Within r2SCAN meta-GGA, TiSiC2 in R3m (+2% biaxial strain in the (0001) plane, other dimensions held) (remark: without LO-TO splitting) is found to have an ω_max(Γ) of 740 cm⁻¹.

Within DFT (PBE), Nb9Mn2Ni2Ge in I4/mcm is found to have a calculated E_CBM − E_VBM over the mesh k-points only (may exceed the true Eg, taken as 0 if below 0.1 eV) of 0.00 eV.

Experiment gives unstrained BaO3Ti (P4mm) a volume of 12.86 Å³/atom (diffraction). Within DFT (PBE), tetragonal BaO3Ti (-0.75% (100) biaxial strain) is found to have a volume per atom of 13 A^3/atom.

HfZr2TiO8 in Cmmm was studied in DFT (PBE), where its E_f equals -3.3 eV/atom.

Within DFT-LDA, CdCoO2 in P4/mmm, tetragonal (remark: not the ground state) is found to have a N(E) within ~0.2 eV of EF of 1.254 states/eV per atom, a mean Fermi velocity ⟨vF⟩ of 0.967 10⁵ m/s, a spin polarisation of the electronic states near the Fermi level of -95.64 % and a max. atomic spin moment ms of 2.579 μ_B.

Ge2Si3Sn in P3m1, trigonal (uniaxial [1-100] strain of +1%) was studied in DFT (PBE), where its a equals 4.086 Å, its unit-cell parameter c equals 10.00 Å, its theoretical density equals 4.025 g/cm^3, its average nearest-neighbor distance equals 2.452 Å, its smallest first-neighbour distance of germanium equals 2.404 Å and its maximum distance from Ge to its first-shell neighbors equals 2.580 Å.

Within DFT (PBE), Si4Ta3Zr in Pm, monoclinic ([001], [010] shear strain component = +1.8%) is found to have a N(E) within ~0.2 eV of EF of 0.482 states/eV per atom.

Within vdW-DF2, AsIn3P2 in I-4m2, tetragonal is found to have a lowest optical phonon frequency at Γ (imaginary shown as negative) of 50.67 cm⁻¹.

Within DFT (PBE), O6Pb2TiZr in P4/mmm, tetragonal (Cmmm starting structure) is found to have an E_f of -2.3 eV/atom.

Within WC, K2NiF4-type O4Sr2Zr (uniaxial ε_[001] = -2.4%, ε⊥ = 0) is found to have a hole eff. mass (directional harmonic avg.) of 1.458 m₀, a strain energy Es of 7.090 meV/atom and a uniaxial stress (+ tensile, − compressive) of -6.369 GPa.

Within GFN1-xTB (tight binding), ordered GaP0.875As0.125 in F-43m, cubic is found to have a volume per atom of 23 A^3/atom.

Within MACE-MPA-0 (machine-learned potential), Tl3I2Br in P-6m2 is found to have a lowest optical phonon frequency at Γ (imaginary shown as negative) of 17.66 cm⁻¹.

Cl2Mn in C2/m, monoclinic (-1.2% (001) biaxial strain) was studied in rVV10, where its max. atomic spin moment ms equals 4.327 μ_B, its strain energy Es equals 1.544 meV/atom and its ⟨σ∥⟩ (tension positive) equals -0.923 GPa.

Experimentally, ReCr2O6 (P42/mnm) has a volume of 10.22 Å³/atom (diffraction). Within PBE+U, ReCr2O6 in P42/mnm is found to have a volume per atom of 11 A^3/atom.

Within DFT (PBEsol), O8Ti2VW in Pmmm, orthorhombic is found to have an E_f of -2.6 eV/atom.

Within MACE-MPA-0 (machine-learned potential), HfO4V in R-3m, rhombohedral is found to have a volume per atom of 10 A^3/atom.

Si3C2Ge in Imm2 (-0.8% uniaxial strain along [100]) was studied in revPBE, where its calculated energy gap equals 0.0 eV.

GaAlAs2 in P-4m2 was studied in r2SCAN meta-GGA, where its calculated energy gap equals 1.7 eV.

Magnéli phase O9V5 was studied in DFT (PBEsol), where its maximum distance from V to its first-shell neighbors equals 2.124 Å.

Within GFN1-xTB (tight binding), CSi3 in P-4m2, tetragonal is found to have a lowest optical phonon frequency at Γ (imaginary shown as negative) of 180.9 cm⁻¹.

When AlO3Sc (Pnma) is measured, the volume is 9.30 Å³/atom (diffraction). AlO3Sc in I4/mcm, tetragonal was studied in SevenNet-l3i5 (machine-learned potential), where its volume per atom equals 10 A^3/atom.

Ba3SrMo4O16 in P1 (+1.5% biaxial strain in the (010) plane, other dimensions held) was studied in r2SCAN meta-GGA, where its average nearest-neighbor distance equals 1.931 Å, its smallest first-neighbour distance of strontium equals 2.664 Å and its maximum distance from Sr to its first-shell neighbors equals 2.712 Å.

Within PBEsol+SOC, ordered Ta0.5Nb0.5N in P-6m2, hexagonal (remark: doubtful: it includes the strain energy of another functional's geometry) is found to have an E_f of -1.2 eV/atom.

Ni3RuSn4 in R3, rhombohedral was studied in PET-OMat-S (machine-learned potential), where its elastic constant C44 equals 37.85 GPa.